Calculated properties

Formula & Symmetry & Case & lab value & Functional & Cell volume per atom [Å³/atom] \\
\hline
Hf2Sr3O7 & #68 & - & - & r2SCAN+rVV10 & 14.4 \\
IrRu3Ag6Li2O12 & #149 & - & - & r2SCAN & 12.3 \\
Zn5OS4 & #82 & - & - & r2SCAN & 17.7 \\
ordered SnTe0.75S0.25 & #160 & - & - & r2SCAN+rVV10 & 31.4 \\
NaZrAl4Si & P4/nmm & no spin & - & r2SCAN+rVV10 & 18.5 \\
Zn3Ba5O & #123 & - & - & r2SCAN+rVV10 & 31.3 \\
HfLa6BaRb8O16 & #12 & - & - & r2SCAN+rVV10 & 19.1 \\
Ir3LaB & #8 & - & - & r2SCAN & 15.8 \\
orthorhombic MgSiN2 & - & - & - & r2SCAN+rVV10 & 10.6 \\
ScIrO3 & R-3 & - & - & r2SCAN & 11.3 \\
low-temperature clinopyroxene CrLiSi2O6 & - & - & CrLiSi2O6 (C2/c): volume = 10.15 Å³/atom (335 K, diffraction) & r2SCAN+U & 10.1 \\
Al2BeSiC3 & #160 & - & - & r2SCAN & 10.1 \\
CaTh4As6O24 & #1 & - & - & r2SCAN & 15.1 \\
BiNi2V & #139 & - & - & r2SCAN & 17.6 \\
Pt6MgU & #123 & - & - & r2SCAN & 16.4 \\
Pd2Ba3Te & #65 & - & - & r2SCAN+rVV10 & 36.3 \\
Tm8C3S6 & #162 & - & - & r2SCAN & 19.5 \\
Ni6Ge3Sb & #38 & - & - & r2SCAN & 13.1 \\
SrO2 & #139 & - & volume = 13.76 Å³/atom (diffraction) & r2SCAN+rVV10 & 13.7 \\
Sr2La4Ni7Ru5 & C2/m & - & - & r2SCAN & 17.5 \\
As15Te2S16Br15 & #1 & - & - & HSE06+D3 & 24.4 \\
Ni3Pt2Be4 & I4/mmm & - & - & r2SCAN & 10.1 \\
Hf2Sc5CsTe12 & #12 & - & - & r2SCAN+rVV10 & 35.0 \\
ZnMg2S3 & #9 & - & - & r2SCAN+rVV10 & 21.4 \\
CuLiO2 & #115 & - & - & r2SCAN+U & 9.8 \\
Zn14AgTlS16 & #44 & - & - & r2SCANh & 20.3 \\
ordered Ge0.25Si0.75H & #6 & - & - & r2SCAN & 17.6 \\
Ti40CuC10N25 & #12 & spin-unpolarized & - & r2SCAN & 10.3 \\
Ti2NiCuBa4O12 & #12 & - & - & r2SCAN & 13.1 \\
wurtzite BeO & P63mc & - & volume = 6.90 Å³/atom (diffraction) & r2SCAN & 6.9 \\
Al2ReTi3 & #164 & - & - & r2SCAN & 15.5 \\
Ga5Li6N7 & #160 & - & - & r2SCAN & 9.8 \\